Crystal; Space group; System; Theory; Remark; Result; experiment
layered hexagonal (held flat) Al0.75Sc0.25N with Ga on 50% of the cation sites; -; stress-free, one quasi-random Ga24Sc12Al12N48 cell; r2SCAN+rVV10; -; "a lattice parameter 3.408 Å; c lattice parameter 4.460 Å"; -
zinc blende GaN with Ca on 25% of the cation sites and Zr on 25% of the cation sites; -; stress-free, one quasi-random Ga24Ca12Zr12N48 cell; r2SCAN+rVV10; not checked against measurements; a lattice parameter 4.800 Å; -
Pd5TlAs; No. 123; -; DFT (r2SCAN); -; "unit-cell parameter a 4.033 Å; unit-cell parameter c 7.107 Å"; a = 4.001, c = 7.043 Å (powder XRD)
anatase TiO2 with 1 Si for Ti in 8 formula units; -; (001) film at 0% biaxial strain, space group P-42m, the ideal anatase cell's axes a ≤ b; DFT (LDA); not checked against measurements; "unit cell parameter a 3.701 Å; lattice parameter b 3.701 Å; unit cell parameter c 9.405 Å; volume per formula unit 32.20 Å3"; -
Al5W; No. 182; -; RPBE; -; "unit-cell parameter a 4.9389 Å; unit-cell parameter c 8.9398 Å"; -
wurtzite AlN with Mg on 8.33% of the cation sites and Ti on 8.33% of the cation sites; -; (0001) film at -3% biaxial strain, one quasi-random Al40Mg4Ti4N48 cell; DFT-PBEsol; not checked against measurements; "a lattice parameter 3.061 Å; c lattice parameter 5.093 Å"; -
calcium and tantalum co-doped GaN, rocksalt phase, at 8.33% and 4.17% of the cation sites, respectively; -; fully relaxed Ga42Ca4Ta2N48 supercell, one special quasi-random structure; DFT (LDA); not checked against measurements; a lattice parameter 4.256 Å; -
polar orthorhombic (Pca21) ZrO2 with Nb on 12.5% of the cation sites and N on 6.25% of the anion sites; -; stress-free, one quasi-random Zr28Nb4O60N4 cell; DFT-PBEsol; not checked against measurements; "a lattice parameter 5.244 Å; lattice constant b 5.027 Å; c lattice parameter 5.060 Å"; -
Zr5Rh2In4; No. 55; c < a < b setting; DFT (r2SCAN); -; "unit-cell parameter a 7.605 Å; lattice parameter b 17.477 Å; unit-cell parameter c 3.405 Å"; a = 7.583, b = 17.398, c = 3.374 Å (diffraction, on the paper's own axes)
vacancy-compensated Zr-doped rocksalt Al0.75Sc0.25N (Zr on 6.25% and vacancies on 2.08% of all cation sites); -; fully relaxed Al32Sc12Zr3N48 supercell, one special quasi-random structure; r2SCAN+rVV10; not checked against measurements; a lattice parameter 4.218 Å; -
TiO2 in its rutile form; -; film orientation: (111), biaxial strain: +2%, SG: C2, axes: ideal rutile cell, a ≤ b; DFT-PBEsol; "not checked against measurements; functionals give different space groups"; "unit cell parameter a 4.659 Å; lattice parameter b 4.659 Å; unit cell parameter c 2.939 Å; volume per formula unit 31.88 Å3; maximum lattice angle deviation from 90° 1.2 degrees"; -
BaAu2In2; No. 62; b is the shortest and c the longest lattice vector; DFT (r2SCAN); -; "unit-cell parameter a 8.835 Å; lattice parameter b 4.763 Å; unit-cell parameter c 12.484 Å"; a = 8.755, b = 4.712, c = 12.368 Å (293 K, diffraction, on the paper's own axes)
NaAlGe; No. 129; -; DFT (r2SCAN); -; "unit-cell parameter a 4.148 Å; unit-cell parameter c 7.354 Å"; a = 4.164, c = 7.427 Å (diffraction)
zb-GaN:B with B on 8.33% of cation sites; -; fully relaxed Ga44B4N48 supercell, one special quasi-random structure; r2SCAN+rVV10; not checked against measurements; a lattice parameter 4.417 Å; -
Er-doped rocksalt GaN with 41.7% of the cation sites substituted; -; fully relaxed Ga28Er20N48 supercell, one special quasi-random structure; DFT (r2SCAN); not checked against measurements; a lattice parameter 4.599 Å; -
MgO in the B1 (NaCl) phase; -; film orientation: (111), biaxial strain: -1%, SG: R-3m, axes: pseudocubic, a ≤ b ≤ c; DFT (LDA); not checked against measurements; "unit cell parameter a 4.139 Å; lattice parameter b 4.139 Å; unit cell parameter c 4.139 Å; volume per formula unit 17.73 Å3; maximum lattice angle deviation from 90° 0.5 degrees"; -
wurtzite-structure ZnO containing 8.33 at.% sodium and 8.33 at.% gallium relative to total cations; -; fully relaxed Zn40Na4Ga4O48 supercell, one special quasi-random structure; r2SCAN+rVV10; not checked against measurements; "a lattice parameter 3.249 Å; c lattice parameter 5.210 Å"; -
A15 Mo3Ir; -; -; DFT-PBEsol; the lattice has imaginary phonons at 295 K in one or more functionals; unit-cell parameter a 4.9406 Å; a = 4.974 Å (A15)
La-substituted AlN in the layered hexagonal phase, kept flat, with La at 8.33% cation-site occupancy; -; -3% biaxial strain relative to the wurtzite phase's (0001) plane, one Al44La4N48 SQS cell; r2SCAN+rVV10; not checked against measurements; "a lattice parameter 3.084 Å; c lattice parameter 5.460 Å"; -
zinc-blende BP; No. 216; -; HSE06 (as a correction to r2SCAN forces); -; unit-cell parameter a 4.516 Å; a = 4.537 Å (zinc blende)
SrTiO3 (perovskite); -; (110)-oriented film under -0.5% biaxial strain, space group C2/m, pseudocubic setting with a ≤ b; DFT (LDA); not checked against measurements; "unit cell parameter a 3.841 Å; lattice parameter b 3.866 Å; unit cell parameter c 3.834 Å; volume per formula unit 56.94 Å3; average M–X–M angle between connected octahedra 170.4 degrees; maximum lattice angle deviation from 90° 0.6 degrees"; -
TiO2 in its rutile form; -; (111) film strained 25% of the way to the lattice of SnO2, space group C2, the ideal rutile cell's axes a ≤ b; r2SCAN+rVV10; "not checked against measurements; its symmetry isn't settled"; "unit cell parameter a 4.619 Å; lattice parameter b 4.619 Å; unit cell parameter c 2.953 Å; volume per formula unit 31.49 Å3; maximum lattice angle deviation from 90° 0.9 degrees"; -
wurtzite Ga0.75Sc0.25N alloyed with Gd at 8.33% of the cation sites; -; fully relaxed Ga32Sc12Gd4N48 supercell, one special quasi-random structure; r2SCAN+rVV10; not checked against measurements; "a lattice parameter 3.329 Å; c lattice parameter 5.213 Å"; -
Be-doped rocksalt ZnO with 8.33% of the cation sites substituted; -; fully relaxed Zn44Be4O48 supercell, one special quasi-random structure; DFT (LDA); not checked against measurements; a lattice parameter 4.204 Å; -
a (110) superlattice of rutile TiO2 and SiO2; -; 3 and 1 cation planes in turn, stress-free, space group Pmma, the ideal rutile cell's axes a ≤ b; DFT-PBEsol; "not checked against measurements; functionals give different space groups"; "unit cell parameter a 4.535 Å; lattice parameter b 4.535 Å; unit cell parameter c 2.861 Å; volume per formula unit 29.41 Å3; maximum lattice angle deviation from 90° 0.5 degrees"; -
polar orthorhombic HfO2 (space group 29) with cation-site Sc at 6.25% and compensating O vacancies on 1.56% of the O sublattice; -; (001) film, in-plane biaxial strain +2%, a single quasi-random Hf30Sc2O63 configuration; DFT (LDA); not checked against measurements; "a lattice parameter 5.278 Å; lattice constant b 5.076 Å; c lattice parameter 4.945 Å"; -
polar orthorhombic (Pca21) HfO2 with Sc on 12.5% of the cation sites and Nb on 12.5% of the cation sites; -; stress-free, one quasi-random Hf24Sc4Nb4O64 cell; r2SCAN+rVV10; not checked against measurements; "a lattice parameter 5.217 Å; lattice constant b 4.993 Å; c lattice parameter 5.027 Å"; -
h-BN-like bulk GaN (layers kept flat) with 2.08% cation-site Mg and 2.08% anion-site O substitution; -; fully relaxed Ga47MgN47O supercell, one special quasi-random structure; DFT-PBEsol; not checked against measurements; "a lattice parameter 3.311 Å; c lattice parameter 4.716 Å"; -
rutile-based superlattice of TiO2 and SiO2 layered parallel to the (001) plane; -; 2 and 2 cation planes in turn, stress-free, space group P21, the ideal rutile cell's axes a ≤ b; DFT-PBEsol; not checked against measurements; "unit cell parameter a 4.371 Å; lattice parameter b 4.372 Å; unit cell parameter c 2.846 Å; volume per formula unit 27.20 Å3"; -
wurtzite GaN with Zn on 12.5% of the cation sites and Hf on 12.5% of the cation sites; -; stress-free, one quasi-random Ga36Zn6Hf6N48 cell; DFT (LDA); not checked against measurements; "a lattice parameter 3.214 Å; c lattice parameter 5.159 Å"; -
rock salt Al0.75Sc0.25N with Ca on 18.8% of the cation sites and compensating vacancies on 6.25% of the N sites; -; stress-free, one quasi-random Al27Sc12Ca9N45 cell; DFT (LDA); not checked against measurements; a lattice parameter 4.357 Å; -
wurtzite GaN alloyed with Sc at 8.33% of the cation sites; -; (0001) film, in-plane biaxial strain 0%, a single quasi-random Ga44Sc4N48 configuration; DFT (r2SCAN); not checked against measurements; "a lattice parameter 3.212 Å; c lattice parameter 5.199 Å"; -